perovskite Ti$_{3}$AlC, +1.5% axial strain in the [110] direction; SCAN; volume 14.6 Å³ per atom
Hf2CrN3 in Immm, +1.5% biaxial strain in the (001) plane; DFT (r2SCAN); density of states within about 0.2 eV of the Fermi level 0.246 states/eV per atom; spin polarisation near the Fermi level -10.27 %; largest spin moment on one atom 2.739 μB; energy relative to the unstrained cell 7.444 meV/atom; mean in-plane stress, positive in tension 7.097 GPa
tetragonal Hf5 Ni1 in P4/mmm, tetragonal; DFT (LDA) (remark: doubtful: it includes the strain energy of another functional's geometry); formation energy -0.11 eV per atom
trigonal Cu2 Na1 Te2 Tl1 in P$\bar{3}$m1, trigonal; DFT-PBEsol; hole mass (harmonic mean over directions) 0.410 m_e; shear modulus (Hill average) 18.02 GPa; Young's modulus (Hill average) 46.77 GPa; elastic constant C11 100.4 GPa; elastic constant C12 54.08 GPa
cubic Ba2 Mg1 O6 Se1 in Fm$\bar{3}$m, cubic; M06; calculated smallest direct gap 3.619 eV
In5P2As3 in Cm, at 6 GPa; hybrid DFT (HSE06); calculated band gap 1.21 eV [experiment: In5P2As3 (alloy, F-43m): band gap = 0.79 eV (film, 77 K, photoluminescence)]
NbTaAl6 in C2/m; DFT (r2SCAN) (remark: doubtful); resistivity at 300 K 24.5 μΩ cm
rhombohedral ordered Hg$_{0.5}$Cd$_{0.5}$Se in R3m, rhombohedral; DFT-PBEsol (remark: without LO-TO splitting); highest zone-center phonon frequency 185 cm⁻¹
Rb2MnSnS4 in I-42m; r2SCAN+rVV10; volume 26.2 Å³ per atom
tetragonal N1 V2 Zr1 in P4/nmm, tetragonal; PET-MAD-S 1.6 (machine-learned potential); volume 13.0 Å³ per atom
monoclinic Pb2 S3 Tl2 in C2/m, monoclinic, (001)-plane biaxial strain: +2%; rVV10; energy relative to the unstrained cell 4.459 meV/atom; mean in-plane stress, positive in tension 1.229 GPa
rhombohedral Ge1 O6 Sc2 Zn1 in R3, rhombohedral; DFT (LDA) (remark: doubtful: it includes the strain energy of another functional's geometry); formation energy -2.88 eV per atom
trigonal Co1 Fe2 Ir6 in P$\bar{3}$1m, trigonal, +4.5% (0001) biaxial strain, out-of-plane dimension fixed; WC; net magnetic moment 0.80 μB per atom
tetragonal ordered Hg$_{0.25}$Mg$_{0.75}$O in P$\bar{4}$m2, tetragonal; optB88-vdW; volume 13.7 Å³ per atom
NaLi2BrI2 in I4/mmm, at 2 GPa; DFT-PBEsol; lowest optical phonon at the zone centre (negative if imaginary) 45.37 cm⁻¹; mean electronic relative permittivity 4.000; long-wavelength refractive index (mean over directions) 2.000; birefringence (extraordinary less ordinary index) -0.026
rhombohedral Al4 As8 Ga3 In1 in R3m, rhombohedral; MACE-MPA-0 (machine-learned potential); lowest optical phonon at the zone centre (negative if imaginary) 28.08 cm⁻¹